{"compound": "Ge", "space_group": "R-3m", "method": "r2SCAN+rVV10", "cell volume per atom [Å3/atom]": 22.6, "experimental value": "Ge (Fd-3m): volume 22.63 Å³/atom (diffraction)"}
{"compound": "tetragonal Zn3P2S8", "space_group": "P-4n2, tetragonal", "method": "r2SCAN", "E_f [eV/atom]": -0.58}
{"compound": "SrPd3O4", "space_group": "Pm-3n", "method": "r2SCAN+rVV10", "cell volume per atom [Å3/atom]": 12.3, "experimental value": "volume 12.36 Å³/atom (diffraction)"}
{"compound": "Rb2CaCdF6", "space_group": "P4/nbm", "method": "r2SCAN", "density ρ [g cm⁻³]": 4.20, "E_compound − E_competing phases [meV atom⁻¹]": -1, "cohesion energy [eV/atom]": 4.21}